{"compound": "Sc₆Ir₂In", "space_group": "Immm", "method": "r2SCAN meta-GGA", "N(EF) [per eV per atom]": 0.99}
{"compound": "cryolite-type sodium hexafluorogallate", "method": "r2SCAN meta-GGA", "average volume of sodium atoms by Bader partitioning [Å3]": 8.1, "average volume of gallium atoms by Bader partitioning [Å3]": 6.4, "average volume of fluorine atoms by Bader partitioning [Å3]": 15.0}
{"compound": "Ag₃TcBr₂F₆", "space_group": "C2/m", "method": "r2SCAN meta-GGA", "Ag 4d partial density of states at the Fermi level per eV per Ag atom": 0.46, "Tc 4d partial density of states at the Fermi level per eV per Tc atom": 1.71, "Br 4p partial density of states at the Fermi level per eV per Br atom": 0.55, "F 2p partial density of states at the Fermi level per eV per F atom": 0.22}
{"compound": "Na₃NpO₄(OH)₂·6H₂O", "space_group": "C2/c", "method": "r2SCAN+rVV10", "EFG Vzz (Np) [×10²¹ V/m²]": -71.2, "neptunium electric field gradient (EFG) asymmetry parameter": 0.47}
{"compound": "ZrPtGa2", "space_group": "Cmcm", "method": "r2SCAN meta-GGA", "rigidity modulus [GPa]": 66.8, "E [GPa]": 175, "transverse contraction ratio": 0.31, "mass per unit volume [g/cm3]": 10.5, "B [GPa]": 154, "A^U": 0.45}
{"compound": "MgIn₂IrO₆", "space_group": "R3", "method": "r2SCAN meta-GGA", "stiffness coefficient c15 [GPa]": -11.3}
{"compound": "β-silver(I) telluride", "space_group": "P2₁/c", "method": "r2SCAN meta-GGA", "400–700 nm absorption cross section per volume of a sphere in water in the small-particle limit [μm²/μm³]": 8.6, "700–1350 nm absorption cross section per volume of a sphere in water in the small-particle limit [μm²/μm³]": 1.8}
{"compound": "Tb₄Rh₇Sb₆", "space_group": "Im-3m", "method": "r2SCAN meta-GGA", "average net Bader charge per Tb atom [e]": 1.63, "average net Bader charge per Rh atom [e]": -0.74, "average net Bader charge per Sb atom [e]": -0.22}
{"compound": "C₅H₄O₂N₂", "space_group": "P2₁", "method": "r2SCAN+rVV10", "average net Bader charge per C atom [e]": 0.79, "average net Bader charge per H atom [e]": 0.27, "average net Bader charge per O atom [e]": -1.23, "average net Bader charge per N atom [e]": -1.28}
{"compound": "ScCo₃GeC", "space_group": "P6/mmm", "method": "r2SCAN meta-GGA", "N(EF) [per eV per atom]": 0.25}
{"compound": "FeRh₄In₃", "space_group": "P4/mmm", "method": "r2SCAN meta-GGA", "average volume of iron atoms by Bader partitioning [Å3]": 10.5, "average volume of rhodium atoms by Bader partitioning [Å3]": 17.6, "average volume of indium atoms by Bader partitioning [Å3]": 14.9}
{"compound": "Laves phase U₂Fe₃Ge", "space_group": "P6₃/mmc", "method": "r2SCAN meta-GGA", "magnetic moment per atom [μB/atom]": 0.33, "lab value": "net moment 0.15 μB/atom (roughly, at 10 K, by magnetisation measurements, on a single crystal)"}